Crystal  Symmetry  Case  Functional  Remark  Result  measured
CeLaCo2Si2  P4mm  -  LDA  -  computed band gap Eg 0.0 eV  -
h-ScN  P63/mmc  -  GGA-PBE  -  modulus of rigidity (Hill average) 70.11 GPa; Hill-averaged Young's modulus 183.7 GPa; Poisson's ratio νH in the Hill approximation 0.310; isotropic aggregate VP 8.387 km/s; transverse acoustic velocity vT in polycrystalline form 4.400 km/s  -
LiNbO3-type ZnTiO3  R3c  -  RPBE  doubtful: it includes the strain energy of another functional's geometry  formation energy -2.2 eV per atom  ZnTiO3 (R-3): formation enthalpy = -309.1 kcal/mol, or -2.681 eV/atom (298 K)
orthorhombic CoVO4  Cmmm, #65  -  MACE-MPA-0 (machine-learned potential)  -  cell volume per atom 10 A^3/atom  -
hexagonal Nb5Si3  P63/mcm, #193  -  WC  doubtful: it includes the strain energy of another functional's geometry  formation energy -0.6 eV per atom  Nb5Si3 (tetragonal, I4/mcm): formation enthalpy = -451.9 kJ/mol (298 K)
La2YLuO6  P3m1  +1% uniaxial strain along [0001], other dimensions held  GGA-PBE  -  electron effective mass m* 1.09 m_0  -
γ-TiCu  -  at 6 GPa  rev-vdW-DF2  -  N(E) within ~0.2 eV of EF 0.593 states/eV per atom; mean Fermi speed 3.870 10⁵ m/s  -
GeSSe  -  free-standing 2D crystal  r²SCAN  -  lowest q = 0 optical phonon frequency ν_opt (minus sign if imaginary) 140.4 cm⁻¹  -
orthorhombic Sr2Hf2SiCl5  Immm, #71  -  MACE-MPA-0 (machine-learned potential)  -  lowest q = 0 optical phonon frequency ν_opt (minus sign if imaginary) -40.69 cm⁻¹  -
AgAlO2  P4/mmm  on the lattice of AgGaO2  r2SCAN+D3(BJ)  -  computed band gap Eg 0.0 eV  unstrained AgAlO2 (β, cristobalite type): band gap = 2.83 eV
ThSi2  I41/amd  -  PET-OMat-S (machine-learned potential)  -  formation energy -0.6 eV per atom  formation enthalpy = -166.8 kJ/mol (298 K, direct synthesis calorimetry)
inverse spinel Zn2SnO4  Imma, #74  -  HSE06@PBE  -  computed band gap Eg 2.8 eV  -